DFT results

## diplatinum silicide (space group P6̄2m), +1.2% equibiaxial strain in (0001)
MACE-MPA-0 (machine-learned potential) results
atomic volume: 15 Å³/atom
observed: unstrained Pt2Si (I4/mmm): volume 15.49 Å³/atom (diffraction)

## cubic perovskite CsHgF₃ (space group Pm3̄m), -1.2% equibiaxial strain in (001)
PBEsol results
atomic volume: 19 Å³/atom
observed: unstrained CsHgF3 (Pm-3m): volume 19.09 Å³/atom (diffraction)

## scandium aluminate (space group R3c)
PBE results
atomic volume: 10 Å³/atom
observed: ScAlO3 (Pnma): volume 9.30 Å³/atom (diffraction)

## Ti₂NbAlC₂ (space group P3m1)
SevenNet-0 (machine-learned potential) results
atomic volume: 13 Å³/atom

## Ga₂PAs (space group P3m1)
r2SCAN results
atomic volume: 22 Å³/atom

## KLaHf₂O₆ (space group Fm3̄m)
AM05 results
atomic volume: 14 Å³/atom

## Sr₂TiSnO₆ (space group P4/m), -1.5% equibiaxial strain in (110)
PET-OMat-S (machine-learned potential) results
atomic volume: 13 Å³/atom

## hcp magnesium, -2% equibiaxial strain in (0001)
PBEsol results
atomic volume: 22 Å³/atom
observed: unstrained Mg (P63/mmc): volume 23.24 Å³/atom (diffraction)

## Zn2SSe (space group P3m1)
MACE-MPA-0 (machine-learned potential) results
atomic volume: 22 Å³/atom

## Sc₂InAlN₄ (space group P2/m)
PBE results
atomic volume: 11 Å³/atom

## gadolinium nitride (space group Fm3̄m), pressure: 12 GPa
SevenNet-l3i5 (machine-learned potential) results
atomic volume: 15 Å³/atom
observed: GdN (Fm-3m) at ambient pressure: volume 15.62 Å³/atom (diffraction)

## SnCdSeTe (space group P4/mmm)
PBE results
atomic volume: 28 Å³/atom

## CaMgFeH6 (space group F-43m), +0.75% biaxial strain in the (110) plane
SevenNet-0 (machine-learned potential) results
atomic volume: 9 Å³/atom

## WMo₂ReS₈ (space group Pmm2)
rev-vdW-DF2 results
atomic volume: 18 Å³/atom

## BeZn₂ (space group Amm2), +1% equibiaxial strain in (100)
PBE results
atomic volume: 13 Å³/atom

## HfW (space group Pm3̄m), +1.6% equibiaxial strain in (110)
PBEsol results
atomic volume: 18 Å³/atom

## lithium metasilicate (space group Cmc2₁), -3.6% equibiaxial strain in (001)
PET-MAD-S 1.6+D3(BJ) (machine-learned potential) results
atomic volume: 9 Å³/atom
observed: unstrained Li2SiO3 (Cmc21): volume 9.84 Å³/atom (diffraction)

## cubic perovskite calcium titanate
PBE results
atomic volume: 12 Å³/atom
observed: CaTiO3 (Pnma): volume 11.17 Å³/atom (298 K, diffraction)

## SrCo₂ZrO₆ (space group P4/mmm)
optB88-vdW results
atomic volume: 10 Å³/atom

## Cd₂ZnSe₃ (space group I4̄m2), +3% equibiaxial strain in (001)
r2SCAN results
atomic volume: 27 Å³/atom

## Sr₂HfRuO₆ (space group P4/mmm)
LDA results
remark: doubtful
atomic volume: 12 Å³/atom

## AgCu₃Ni₂Sn₂ (space group Amm2), pressure: 12 GPa
LDA results
atomic volume: 13 Å³/atom

## AuIn (space group P4/mmm)
PET-OMat-S (machine-learned potential) results
atomic volume: 21 Å³/atom

## CoMnP₂O₈ (space group P2₁/m)
PBE+U results
atomic volume: 12 Å³/atom

## HoNi₅As₃ (space group Cmcm)
PBE results
atomic volume: 15 Å³/atom

## LiMg₄As₃ (space group P6̄m2)
PET-OMAD-S (machine-learned potential) results
atomic volume: 21 Å³/atom

## Cu₂AuSb (space group F4̄3m)
MACE-MPA-0 (machine-learned potential) results
atomic volume: 17 Å³/atom

## NbPt₃S₆Se₂ (space group P2/m), pressure: 6 GPa
PBE+D3(BJ) results
atomic volume: 17 Å³/atom

## NiFe (space group Pm3̄m)
PBEsol results
atomic volume: 11 Å³/atom
observed: NiFe (P4/mmm): volume 11.49 Å³/atom (diffraction)

## Cu6InSn (space group P4/mmm)
BLYP results
atomic volume: 16 Å³/atom

## α-tin (space group Fd3̄m)
r2SCAN results
atomic volume: 35 Å³/atom
observed: volume 34.19 Å³/atom (diffraction)

## triiron silicide (space group P6₃/mmc)
PBEsol results
atomic volume: 11 Å³/atom
observed: Fe3Si (Fm-3m): volume 11.24 Å³/atom (diffraction)